Calculated properties

When PbCd4S5 (I4/mmm) is calculated with GGA-PBEsol, the mean atomic volume is 21.0 Å3/atom.
Measurements on MgS (Fm-3m) find a volume of 17.61 Å³/atom (diffraction). When B1 magnesium sulfide is calculated with MACE-MPA-0 (machine-learned potential), the mean atomic volume is 17.7 Å3/atom.
When FeAu7 (No. 139) is calculated with BEEF-vdW, the net magnetic moment μ is 0.00 μ_B/atom.
When Ba2Mg4CoPt (No. 38) (ordered Amm2 structure with 67% unlike-atom pairs) is calculated with HSE, the calculated band gap Eg is 0.00 eV.